HgSiN2 (space group P3m1) was studied in DFT (PBEsol), where its computed VBM–CBM gap equals 0.00 eV. Within HSE06 hybrid DFT, Al2NP (space group R3m) is found to have a computed VBM–CBM gap of 0.17 eV. Within HSE06@PBE, a two-dimensional crystal of molybdenum diselenide (MoSe2) (double layer, interlayer rotation 180°, Se at the Mo top site) is found to have a computed VBM–CBM gap of 1.69 eV. GeC3 (space group P-4m2) was studied in HSE06@PBE, where its computed VBM–CBM gap equals 2.27 eV. Na2TaNbO6 (space group R3) was studied in DFT (PBEsol), where its computed VBM–CBM gap equals 2.60 eV. Within vdW-DF2, a two-dimensional crystal of yttrium monochloride (YCl) (bilayer, 180° twist, Cl on top of Cl) is found to have a computed VBM–CBM gap of 0.00 eV. Within HSE06@PBE, a two-dimensional crystal of molybdenum ditelluride (MoTe2) (bilayer, 180° twist, Te on top of Te) (remark: doubtful: the step to a band edge, which was taken from another method's bands, may not hold here) is found to have a computed VBM–CBM gap of 1.47 eV. Within HSE06@PBE, a two-dimensional crystal of Ga2TeSe (untwisted bilayer, Te facing a hollow of the other layer) is found to have a computed VBM–CBM gap of 1.65 eV. Li2BrCl (space group R-3m) ((2+2) SL) was studied in r2SCAN meta-GGA, where its computed VBM–CBM gap equals 5.94 eV. A sheet of GeSSe (two layers, turned 180°, Se over Se) was studied in DFT-LDA, where its computed VBM–CBM gap equals 0.00 eV. defect chalcopyrite CdGa2S4 (space group I-4) was studied in HSE06@PBE, where its computed VBM–CBM gap equals 3.06 eV. Experimentally, it has a band gap of 3.44 eV. Within MS2, NaLiTaNbO6 (space group R3) (1 + 1 superlattice) is found to have a computed VBM–CBM gap of 3.55 eV. yttrium niobate (YNbO4) (space group I-4m2) was studied in DFT (PBEsol), where its computed VBM–CBM gap equals 1.76 eV. Measurements on YNbO4 (monoclinic fergusonite, C2/c) find a band gap of 4.55 eV (powder, UV-vis diffuse reflectance). Within HSE06 hybrid DFT, bismuth scandate (BiScO3) (space group P6_3/mmc) is found to have a computed VBM–CBM gap of 2.06 eV. Within SCAN, In3AlP4 (space group Cm) is found to have a computed VBM–CBM gap of 1.55 eV. In experiments on In3AlP4 (alloy, P63mc), the band gap is 2.05 eV (nanostructure, 300 K, cathodoluminescence). Within PBE0@PBE, cadmium selenate (CdSeO4) (space group Cmcm) is found to have a computed VBM–CBM gap of 4.23 eV. Within LDA (VWN), a two-dimensional crystal of indium monotelluride (InTe) is found to have a computed VBM–CBM gap of 1.54 eV. Within DFT-LDA, a sheet of VS2 (two layers, parallel, S over V) is found to have a computed VBM–CBM gap of 0.00 eV. Within DFT (PBEsol), a two-dimensional crystal of tantalum diselenide (TaSe2) (bilayer, one layer rotated by 180°, Se at the hollow site) is found to have a computed VBM–CBM gap of 0.00 eV. A two-dimensional crystal of TiSSe (bilayer, 180° twist, Se on top of Se) was studied in PBE+D3(BJ), where its computed VBM–CBM gap equals 0.00 eV. A sheet of InGaSeTe (two layers, parallel, Se over a hollow) was studied in PBE+D4, where its computed VBM–CBM gap equals 1.04 eV. Within PBE+D3, a sheet of InSe is found to have a computed VBM–CBM gap of 1.63 eV. CuPt-ordered InGaSb2 was studied in DFT (PBEsol), where its computed VBM–CBM gap equals 0.00 eV. Experimentally, Ga0.5In0.5Sb (alloy, F-43m) has a band gap of 0.34 eV. A two-dimensional crystal of CdInAlS4 (2L, parallel orientation, S eclipsing S) was studied in r²SCAN+rVV10, where its computed VBM–CBM gap equals 1.32 eV.